Computed values

Within PBEsol, TaNbC2 (space group P-3m1) (on the lattice of TaMoC2) (remark: without LO-TO splitting) is found to have a top zone-centre optical mode of 644 1/cm.
As measured, unstrained V5B2Si (T2, I4/mcm) has a = 5.81, c = 10.79 Å (X-ray powder diffraction). V5B2Si (space group I4/mcm, tetragonal) (-1.2% uniaxial strain along [100]) was studied in r2SCAN, where its cell parameter along the c axis equals 10.74 angstrom, its density equals 5.739 g/cm³, its average nearest-neighbor distance ⟨dNN⟩ equals 2.164 angstrom, its shortest Si–neighbor distance in the first coordination shell equals 2.443 angstrom, its distance from Si to its farthest first-shell neighbor equals 2.684 angstrom and its mean lateral strain ε_lat equals 0.234 %.
Sc2Se2Te (space group R3m, rhombohedral) (-1.5% biaxial strain in the (0001) plane, other dimensions held) was studied in PBE+D3(BJ) (remark: without LO-TO splitting), where its top zone-centre optical mode equals 281 1/cm.
Within PBE, HfTi2NbN4 (space group Pmm2) (at 4.5 GPa) is found to have a density of electronic states g(E) within roughly 0.2 eV on either side of the Fermi level of 0.395 states/eV per atom.
Sc3Co2Ge3 (space group Cmcm, orthorhombic) (+2% biaxial strain in the (001) plane) was studied in MACE-MPA-0 (machine-learned potential), where its strain energy equals 7.099 meV/atom and its mean biaxial stress (tension positive) equals 3.358 GPa.
Within rev-vdW-DF2, WCrO6 (space group P21/m, monoclinic) (+2% biaxial strain in the (001) plane) is found to have a distance from O to its farthest first-shell neighbor of 2.032 angstrom and an out-of-plane strain normal to (001) of -2.809 %.
Within rigid-ion Morse (force field), ordered Sn0.5Ge0.5O2 (space group Pmn21, orthorhombic) (+4.5% uniaxial strain along [100], other dimensions held) is found to have a strain energy of 26.70 meV/atom and a uniaxial tensile stress (negative in compression) of 16.89 GPa.
Within PBE+D3(BJ), ZnIn2Se4 (space group Ama2, orthorhombic) is found to have a harmonic mean of the directional hole effective masses of 0.263 m_0 and an energy difference ΔE with respect to the I-4 ordered configuration of 13.53 meV/atom.
NiMn (space group P4/mmm) (+1.5% uniaxial strain along [001], other dimensions held) was studied in PBE, where its magnetization M equals 0.0 μB per atom.
In experiments on unstrained SrRuO3 (Pnma), the ordered moment is 1.4 μB (for Ru, neutron powder diffraction). Within PBEsol, SrRuO3 (space group I4/mcm, tetragonal) (+1.6% biaxial strain in the (001) plane) is found to have a density of electronic states g(E) within roughly 0.2 eV on either side of the Fermi level of 0.636 states/eV per atom, a spin polarisation near the Fermi level of -19.11 %, a largest local spin magnetic moment μ_spin of 0.766 μ_B, a strain energy of 5.711 meV/atom and a mean biaxial stress (tension positive) of 4.412 GPa.
La2GaAlSe6 (space group P4/mmm) was studied in PBEsol, where its density equals 5.966 g/cm³, its average nearest-neighbor distance ⟨dNN⟩ equals 2.641 angstrom, its unit cell dimension a equals 4.896 angstrom, its cell parameter along the c axis equals 9.849 angstrom and its average distance from the Se site to its 2 nearest neighbors equals 2.453 angstrom.
Ag3Cu3Sn2 (space group Pmm2) (-1.5% biaxial strain in the (100) plane) was studied in PBEsol, where its average volume per atom equals 16 Å3/atom.
An isolated sheet of BiGaSe2Te (on the lattice of BiSbSe2Te) was studied in HSE06@PBE (remark: doubtful), where its electron affinity equals 5.5 eV.
Within rigid-ion Morse (force field), Ti3SiO8 (space group C2/m, monoclinic) (+2% biaxial strain in the (001) plane, other dimensions held) is found to have a strain energy of 13.86 meV/atom and a mean biaxial stress (tension positive) of 10.73 GPa.
Within PBE, BiSbO4 (space group Cmmm, orthorhombic) (+0.8% uniaxial strain along [001]) is found to have a lowest zone-center optical phonon frequency (negative if imaginary) of 74.59 1/cm and an average high-frequency dielectric constant of 6.489.
Experimentally, CuAlO2 (R-3m) has an electronic permittivity of 5.1 (single crystal, in the basal plane, fit to refractive-index dispersion from interference fringes). Within PBEsol, 2H-CuAlO2 (space group P63/mmc, hexagonal) is found to have a lowest zone-center optical phonon frequency (negative if imaginary) of 72.42 1/cm, an average high-frequency dielectric constant of 5.652, a mean long-wavelength refractive index of 2.377 and a birefringence (ne − no) of -0.347.